HSE06 hybrid DFT gives rhombohedral zirconium platinum silicide ZrPtSi$_2$ (R$\bar{3}$m, rhombohedral) a bulk modulus of 164 GPa. PET-OMat-S (machine-learned potential) predicts that Y4Hf3ZrPb4 (C2/m) (remark: without LO-TO splitting) has a highest zone-center phonon of 159 cm-1. rVV10 predicts that trigonal HfSnSe$_3$Te (P3m1, trigonal) has a density of states within about 0.2 eV of the Fermi level of 0.131 states/eV per atom, a shear modulus (Hill average) of 17.35 GPa, a Young's modulus (Hill average) of 44.24 GPa, an elastic constant C11 of 88.67 GPa, an elastic constant C12 of 25.60 GPa and an elastic constant C13 of 14.62 GPa. DFT (PBEsol) gives monoclinic NaCP (Cc, monoclinic) a bulk modulus of 8 GPa. r2SCAN meta-GGA gives tetragonal ordered Mg$_{0.5}$Zn$_{0.5}$O (P$\bar{4}$m2, tetragonal) a lattice constant a of 3.230 Å, a lattice constant c of 9.077 Å, a density of 4.269 g/cm³, a mean distance to the nearest neighbour of 1.969 Å, a shortest distance from O to its first shell of neighbours of 1.961 Å and a longest distance from O to its first shell of neighbours of 1.981 Å. HISS gives triclinic ordered Ag$_2$ZnSn$_{0.5}$Ge$_{0.5}$S$_4$ (P1, triclinic) a volume of 22.3 Å³/atom. SevenNet-l3i5+D3(BJ) (machine-learned potential) predicts that cubic potassium strontium osmium oxide K$_2$SrOsO$_6$ (Fm$\bar{3}$m, cubic) has a shear modulus (Hill average) of 31.97 GPa, a Young's modulus (Hill average) of 83.59 GPa, an elastic constant C11 of 150.8 GPa, an elastic constant C12 of 33.16 GPa, an elastic constant C44 of 20.72 GPa and a Poisson's ratio (Hill average) of 0.307. MGGAC predicts that rhombohedral ordered CdS$_{0.2}$Se$_{0.8}$ (R3m, rhombohedral) has a hole mass (harmonic mean over directions) of 0.389 m_e. DFT (PBEsol) predicts that trigonal barium calcium antimonide Ba$_2$CaSb$_2$ (P$\bar{3}$m1, trigonal) has a bulk modulus of 29 GPa. rVV10 gives NTe2O (P-1) a density of states within about 0.4 eV of the Fermi level of 0.247 states/eV per atom, a shear modulus (Hill average) of 14.24 GPa, a Young's modulus (Hill average) of 37.06 GPa and a Poisson's ratio (Hill average) of 0.301. When IrO2 (P42/mnm) is measured, the volume is 10.68 Å³/atom (diffraction). MACE-MPA-0 (machine-learned potential) predicts that tetragonal iridium(IV) oxide (P4$_2$/mnm, tetragonal) has a volume of 11.1 Å³/atom. r2SCAN+D3(BJ) gives rhombohedral YCd$_2$AsO$_6$ (R3, rhombohedral) (remark: without LO-TO splitting) a highest zone-center phonon of 751 cm-1. DFT (PBEsol) gives MnZn5 (Cmmm) a magnetic moment of 0.42 μB/atom. Measurements on unstrained CdSnP2 (chalcopyrite, I-42d) find a band gap of 1.17 eV. HSE06 hybrid DFT predicts that tetragonal cadmium tin diphosphide (I$\bar{4}$2d, tetragonal) (cell parameters taken from ZnSnP$_2$) has a calculated smallest direct gap of 1.872 eV. r2SCAN+rVV10 predicts that monoclinic SnTi$_2$S$_2$Se$_4$ (C2, monoclinic) has a volume of 22.9 Å³/atom. r2SCAN+D3(BJ) predicts that CIN (R3m) (at 2 GPa) has a lowest optical phonon at the zone centre (negative if imaginary) of 162.3 cm⁻¹. PET-MAD-S 1.6 (machine-learned potential) gives In6AlAs7 (I-4m2) a bulk modulus of 57 GPa. r2SCAN meta-GGA predicts that LaNiGe (P4/nmm) (on the lattice of LaRuGe) has a density of states within about 0.2 eV of the Fermi level of 0.728 states/eV per atom, a Drude plasma energy (mean over directions) of 2.733 eV, a Drude plasma energy (in the basal plane) of 3.069 eV, a Drude plasma energy (along c) of 1.890 eV, a resistivity times mean free path, ρλ (mean over directions) of 21.42 10⁻¹⁶ Ω m² and a resistivity times mean free path, ρλ (in the basal plane) of 17.25 10⁻¹⁶ Ω m². HSE06 hybrid DFT gives trigonal indium hafnium nitride In$_2$HfN$_3$ (P$\bar{3}$m1, trigonal) a calculated band gap of 0.00 eV. r2SCAN meta-GGA gives triclinic ordered Ta$_{0.8}$Nb$_{0.2}$ (P$\bar{1}$, triclinic) a lattice constant a of 3.306 Å, a lattice constant b of 5.474 Å, a lattice constant c of 5.487 Å, a density of 15.01 g/cm³, a mean distance to the nearest neighbour of 2.840 Å and a mean distance from Nb to its 8 nearest neighbours of 2.842 Å. HSE06 hybrid DFT predicts that orthorhombic Cs$_4$BiAsSb$_4$ (Fmm2, orthorhombic) (cell parameters taken from Fr$_4$BiAsSb$_4$) has a calculated band gap of 0.70 eV. rVV10 gives monoclinic Hf$_2$ZrSSe$_5$ (Cm, monoclinic) (under biaxial strain of +2% in the (001) plane) a volume of 26.2 Å³/atom. PBE0 predicts that tetragonal MgCu$_2$SiTe$_4$ (I$\bar{4}$2m, tetragonal) has a volume of 27.9 Å³/atom. r2SCAN+D3(BJ)-ATM predicts that monoclinic zirconium molybdenum carbide Zr$_3$Mo$_3$C$_4$ (C2, monoclinic) has a formation energy of -0.45 eV/atom. LAK gives tetragonal intermetallic Mg$_3$TaIr$_4$ (P4/mmm, tetragonal) a density of states within about 0.2 eV of the Fermi level of 0.197 states/eV per atom. DFT (PBEsol) predicts that tetragonal copper monoxide (P4$_2$/mmc, tetragonal) has a resistivity at 300 K of 32.8 μΩ cm. DFT (PBEsol) predicts that trigonal ordered In$_{0.25}$Al$_{0.75}$Sb (P3m1, trigonal) has a formation energy of -0.08 eV/atom. PET-MAD-S 1.6 (machine-learned potential) predicts that cubic intermetallic ScTiMo$_4$ (F$\bar{4}$3m, cubic) has a formation energy of -0.04 eV/atom. Stillinger-Weber (force field) gives rhombohedral ordered Hg$_{0.2}$Zn$_{0.8}$Se$_{0.4}$Te$_{0.6}$ (R3m, rhombohedral) (uniaxially strained by -1.2% along [11$\bar{2}$0]) a lowest optical phonon at the zone centre (negative if imaginary) of 29.26 cm⁻¹. DFT (PBEsol) predicts that HgSn4SeTe4 (I4mm) (remark: doubtful: the cells may differ in a second way, such as a distortion that only some of them made, so their differences needn't come from the stated change; without LO-TO splitting) has a highest zone-center phonon of 121 cm-1. HSE06 hybrid DFT predicts that hexagonal SrHSI (P6$_3$mc, hexagonal) has a calculated smallest direct gap of 4.985 eV. HSE03+SOC gives Ta2W2Nb (C2/m) a volume of 17.0 Å³/atom.